Computed values

Formula, Symmetry, Case, Theory, Atomic volume [Å³ per atom], measured
Fe3Co2, I4/mmm, under biaxial strain of +0.75% in the (001) plane, PBEsol, 11, -
SrSi2, P6/mmm, -, PBE, 23, SrSi2 (P4332): volume 23.26 Å³/atom (diffraction)
rutile (titania), -, under biaxial strain of +0.5% in the (001) plane, GFN1-xTB (tight binding), 9, unstrained TiO2 (P42/mnm): volume 10.39 Å³/atom (diffraction)
GaAlAsSb, P3m1, -, AM05, 26, -
SmS (samarium monosulphide), Fm-3m, -, PBEsol, 23, volume 23.15 Å³/atom (diffraction)
M'-LuTaO4, P2/c, at 5 GPa, SevenNet-l3i5 (machine-learned potential), 12, LuTaO4 (P2/c) at ambient pressure: volume 11.92 Å³/atom (diffraction)
ZrMo3N4, Cmmm, -, PBE, 11, -
TiRuTe, F-43m, -, MACE-MPA-0 (machine-learned potential), 20, -
FeB-type hafnium monosilicide, Pnma, -, PBE, 17, volume 16.97 Å³/atom (diffraction)
Nb3W3Co6Ag, Cm, -, PBEsol, 13, -
LaMn2SbBi, P3m1, -, MACE-MPA-0 (machine-learned potential), 27, -
Pb3SnZr2O9, Cmmm, -, r2SCAN, 14, -